Compound & Symmetry & System & Method & Remark & Result & observed \\
\hline
Ni$_{3}$Ga & I4/mmm & - & optB86b-vdW & doubtful: the average over energy may be far from the value at the Fermi level itself, and can even change the other way & density of states within about 0.2 eV of the Fermi level 1.271 states/eV per atom & - \\
MgCu2-type ZrW$_{2}$ & - & - & r2SCAN & - & density of states within about 0.2 eV of the Fermi level 0.396 states/eV per atom; shear modulus (Hill average) 93.66 GPa; Young's modulus (Hill average) 246.6 GPa; elastic constant C11 332.4 GPa; elastic constant C12 170.0 GPa; elastic constant C44 103.0 GPa & - \\
CrPtPd6 & P4/mmm & - & r2SCAN & - & density of states within about 0.2 eV of the Fermi level 1.324 states/eV per atom; spin polarisation near the Fermi level 53.57 %; shear modulus (Hill average) 56.53 GPa; Young's modulus (Hill average) 153.9 GPa; elastic constant C11 292.6 GPa; elastic constant C12 108.0 GPa & - \\
Sc$_{2}$MnGa & P4/mmm & - & PBEsol & - & density of states within about 0.2 eV of the Fermi level 1.054 states/eV per atom; mean Fermi velocity 2.629 10⁵ m/s; spin polarisation near the Fermi level -60.82 %; shear modulus (Hill average) 43.72 GPa; Young's modulus (Hill average) 112.5 GPa; elastic constant C11 127.5 GPa & - \\
SrFe$_{2}$Se$_{6}$ & P$\bar{3}$1m & - & HSE06 & - & density of states within about 0.2 eV of the Fermi level 0.201 states/eV per atom; spin polarisation near the Fermi level -33.93 %; largest spin moment on one atom 2.642 μB & - \\
Ta$_{3}$Cr$_{2}$Mo$_{4}$ & P$\bar{3}$m1 & +2.25% strain along [1$\bar{1}$00], no Poisson relaxation & r2SCAN+SOC & - & density of states within about 0.2 eV of the Fermi level 0.565 states/eV per atom & - \\
Cr3Si-type V$_{3}$Pt & - & ε$_{biax}$ = +2% in the (001) plane & LDA & - & density of states within about 0.2 eV of the Fermi level 1.521 states/eV per atom & - \\
AlB2-type MgB2 & P6/mmm & - & PBEsol & - & density of states within about 0.2 eV of the Fermi level 0.232 states/eV per atom; mean Fermi velocity 8.500 10⁵ m/s; shear modulus (Hill average) 125.3 GPa; Young's modulus (Hill average) 294.5 GPa; elastic constant C11 436.5 GPa; elastic constant C12 63.30 GPa & shear modulus = 115.3 GPa (ceramic, resonant ultrasound spectroscopy), Young's modulus = 273.5 GPa (ceramic, resonant ultrasound spectroscopy) \\
HfNb$_{2}$In & P4/mmm & - & LDA & - & density of states within about 0.2 eV of the Fermi level 0.952 states/eV per atom & - \\
IrCu5 & Cmmm & - & r2SCAN & - & density of states within about 0.2 eV of the Fermi level 0.469 states/eV per atom & - \\
Ta$_{9}$Cu & Cmmm & under 1.5 GPa pressure & r2SCAN-L & - & density of states within about 0.2 eV of the Fermi level 1.248 states/eV per atom & - \\
Pt$_{4}$NiCu$_{3}$ & P4/mmm & under uniaxial strain of +3% in the [100] direction & rVV10 & - & density of states within about 0.2 eV of the Fermi level 0.922 states/eV per atom; spin polarisation near the Fermi level -30.54 %; largest spin moment on one atom 0.898 μB; energy relative to the unstrained cell 4.972 meV/atom; uniaxial stress, positive in tension 3.818 GPa & - \\
ordered LaAs$_{0.8}$Sb$_{0.2}$ & I4/mmm & +1.5% biaxial (001) strain at constant perpendicular cell length & SCAN & - & density of states within about 0.2 eV of the Fermi level 0.051 states/eV per atom & - \\
Ti$_{5}$Fe$_{4}$Au & P4/mmm & - & HSEsol & - & density of states within about 0.2 eV of the Fermi level 0.342 states/eV per atom & - \\
Au$_{5}$Zn$_{3}$ & P4/mmm & under 20 GPa pressure & PBEsol & - & density of states within about 0.2 eV of the Fermi level 0.222 states/eV per atom & - \\
Ni$_{3}$Ag$_{2}$Cu$_{2}$ & C2/m & - & r2SCAN & - & density of states within about 0.2 eV of the Fermi level 0.761 states/eV per atom; spin polarisation near the Fermi level -53.11 %; largest spin moment on one atom 0.525 μB & - \\
ZrPdGa & P63/mmc & - & HISS+SOC & - & density of states within about 0.2 eV of the Fermi level 0.437 states/eV per atom & - \\
CrCo3 & I4/mmm & - & r2SCAN & - & density of states within about 0.2 eV of the Fermi level 0.994 states/eV per atom; mean Fermi velocity 3.067 10⁵ m/s; spin polarisation near the Fermi level -20.47 %; largest spin moment on one atom 1.625 μB & - \\
CsCl-type CuTi & - & - & PBEsol & - & density of states within about 0.2 eV of the Fermi level 0.897 states/eV per atom; mean Fermi velocity 2.848 10⁵ m/s; spin polarisation near the Fermi level 0.69 %; shear modulus (Hill average) 42.82 GPa; Young's modulus (Hill average) 116.7 GPa; elastic constant C11 168.9 GPa & CuTi (amorphous): Young's modulus = 96.7 GPa (293 K) \\
L10 iron platinum & - & +3% shear deformation between [110] and [001] & TM & - & density of states within about 0.2 eV of the Fermi level 0.612 states/eV per atom; mean Fermi velocity 5.319 10⁵ m/s; spin polarisation near the Fermi level -39.06 %; largest spin moment on one atom 2.938 μB; energy relative to the unstrained cell 4.875 meV/atom; shear stress 3.841 GPa & FePt (P4/mmm): ordered moment = 2.8 μB (for Fe, by neutron diffraction, on a bulk sample) \\
Bi6In2N & Fm-3m & - & PBEsol & doubtful & density of states within about 0.2 eV of the Fermi level 0.593 states/eV per atom & - \\
TcPt3O6 & Cmmm & -1.5% biaxial strain in the (010) plane & PBEsol & - & density of states within about 0.2 eV of the Fermi level 0.490 states/eV per atom; energy relative to the unstrained cell 5.314 meV/atom; mean in-plane stress, positive in tension -4.918 GPa & - \\
NiCu$_{4}$Ag$_{2}$In$_{2}$ & C2/m & lattice fixed to that of AuCu$_{4}$Ag$_{2}$In$_{2}$ & HSE06 & - & density of states within about 0.2 eV of the Fermi level 0.304 states/eV per atom & - \\
RhCo$_{3}$ & P$\bar{6}$m2 & +1% strain along [0001], no Poisson relaxation & PBEsol & - & density of states within about 0.2 eV of the Fermi level 1.100 states/eV per atom; mean Fermi velocity 2.975 10⁵ m/s; spin polarisation near the Fermi level -27.62 %; largest spin moment on one atom 1.741 μB; energy relative to the unstrained cell 1.382 meV/atom; uniaxial stress, positive in tension 4.236 GPa & - \\